First-principles data

At the MACE-MPA-0 (machine-learned potential) level, Na incorporated on the vanadium sublattice in vanadium monoselenide (Cmcm) (on 1 of 16 sublattice sites) (remark: doubtful: it relaxed to a cell whose proportions differ from the given one's by over 8%) shows a substitution energy of -1.43 eV.

At the PBEsol level, SrBiO3 (R3) shows a cell volume per atom of 16.3 Å³/atom. In the lab, SrBiO3 (P21/c) shows a volume of 15.38 Å³/atom (diffraction).

At the HSEsol+SOC level, α-diniobium carbide (Pnma) shows a D(E) averaged from about 0.4 eV below to about 0.4 eV above EF of 0.220 states/eV per atom.

At the HSE12 level, Ta2Ru3Co3 (P4mm) shows a D(E) averaged from about 0.4 eV below to about 0.4 eV above EF of 0.528 states/eV per atom.